Computed values

Pd2GeSi (P21) by LDA => formation energy -0.43 eV/atom
SiGe (P3m1), at 4 GPa by PBEsol (remark: doubtful: the gap is so narrow that the bands may be crossed or inverted) => computed smallest direct gap 0.367 eV
La₂Ni₈GaCu (P-6m2) by MACE-MPA-0 (machine-learned potential) => lowest optical phonon at the zone centre (negative if imaginary) 60.42 cm⁻¹
InP₃O₉ (Cc), -0.8% isotropic strain within the (001) plane by PBE => volume 13.8 Å³/atom; vs experiment: unstrained InP3O9 (Cc): volume = 13.12 Å³/atom (diffraction)
ReMn3Ru2Si3 (Amm2) by PBE => net magnetic moment 1.17 μB/atom
Sn2TeO5 (C2/c) by PBEsol (remark: doubtful) => formation energy -1.19 eV/atom
W2TiVS8 (Cmm2) by LDA => density of states within about 0.4 eV of the Fermi level 0.594 states/eV per atom
Cd₂MnSiO₆ (Fm-3m) by PBEsol (remark: not the ground state) => net magnetic moment 0.30 μB/atom
Ti₃NbC₄ (R-3m) by MACE-MPA-0 (machine-learned potential) => volume 10.5 Å³/atom
Ga₂Al₂Sb₃As (R3m), +0.5% isotropic strain within the (11-20) plane by PBE => energy relative to the unstrained cell 0.429 meV/atom, mean in-plane stress, positive in tension 0.533 GPa
YScO₃ (P2/m) by PBE => volume 12.6 Å³/atom
H₂ZnSO₅ (P-1), (100) biaxial strain, ε∥ = -3.6%, ε⊥ = 0 by PBEsol+D3(BJ) (remark: doubtful: the differences between the cells may be largely numerical noise or rounding) => mean electron effective mass 0.47 m_e
Co₂LaTaN₄ (I-4m2), at 6 GPa by PBEsol => net magnetic moment 0.52 μB/atom
YInO₃ (R3c) by MACE-MPA-0 (machine-learned potential) => elastic constant C44 59.19 GPa, Poisson's ratio (Hill average) 0.325, longitudinal speed of sound in a polycrystal 6.120 km/s, transverse speed of sound in a polycrystal 3.114 km/s, elastic Debye temperature 429.9 K
Ga₅AlN₄P₂ (Cm), -2% isotropic strain within the (001) plane by PBE => volume 13.9 Å³/atom
HfSSe (P2/m), +1% strain along [001], no Poisson relaxation by PBE+D3(BJ) (remark: without LO-TO splitting) => highest zone-center phonon frequency 309 cm-1
Co₃NiSi₈ (Cmmm), -4.5% isotropic strain within the (001) plane by GFN1-xTB (tight binding) => volume 13.3 Å³/atom
NaCl-type ZrAs by PBEsol => density of states within about 0.2 eV of the Fermi level 0.493 states/eV per atom, mean Fermi velocity 7.401 10⁵ m/s, shear modulus (Hill average) 67.46 GPa, Young's modulus (Hill average) 172.5 GPa, elastic constant C11 331.7 GPa, elastic constant C12 28.77 GPa
Pb₂ZrSnSe₆ (Cm) by r2SCANh => computed band gap 1.37 eV
beta-Si₃N₄, +2.4% isotropic strain within the (0001) plane by PBEsol => lattice constant a 7.810 Å, lattice constant c 2.885 Å, density 3.057 g/cm³, mean distance to the nearest neighbour 1.754 Å, shortest distance from N to its first shell of neighbours 1.752 Å, longest distance from N to its first shell of neighbours 1.771 Å; vs experiment: unstrained Si3N4 (β, P63/m): a = 7.608, c = 2.91 Å; unstrained Si3N4 (β, hexagonal, P63/m): density = 3.19 g/cm³ (theoretical density)
B2 MgAu by PBEsol => density of states within about 0.2 eV of the Fermi level 0.281 states/eV per atom, mean Fermi velocity 13.45 10⁵ m/s, melting point 1352 K; vs experiment: melting point = 1150 °C (thermal analysis)
SnSi₃O₈ (R3m), at 2.5 GPa by LDA => change in volume -1.893 %
TiHfS₃Se (P3m1) by LDA (remark: doubtful: it includes the strain energy of another functional's geometry) => formation energy -1.59 eV/atom
B2 CoAl (Pm-3m), at 6 GPa by PBE (remark: doubtful) => mean Fermi velocity 3.043 10⁵ m/s
ScVPSb (P6₃mc) by PET-MAD-S 1.6 (machine-learned potential) => elastic constant C44 98.14 GPa
PdPtSbAs (P3m1) by PET-MAD-S 1.6 (machine-learned potential) => lowest optical phonon at the zone centre (negative if imaginary) 64.82 cm⁻¹
Mn3Co3Ga2 (P-4m2) by revTPSS => net magnetic moment 1.62 μB/atom
MgSiN₂ (P3m1) by SCAN => computed band gap 1.97 eV; vs experiment: MgSiN2 (wurtzite-type superstructure, orthorhombic, Pna21): band gap = 5.6 eV (powder, X-ray absorption and emission spectroscopy)
VWO₅ (Pmn2₁) by PBE => density of states within about 0.4 eV of the Fermi level 0.193 states/eV per atom, spin polarisation near the Fermi level 68.98 %, largest spin moment on one atom 0.845 μB
Ag₂TaAsO₆ (R-3) by r²SCAN => mean electron effective mass 0.46 m_e
PtSe₂, isolated sheet by PBE => electron affinity 4.36 eV
TiGe (P63/mmc), started as NiAs type by r²SCAN (remark: doubtful) => density of states within about 0.2 eV of the Fermi level 0.352 states/eV per atom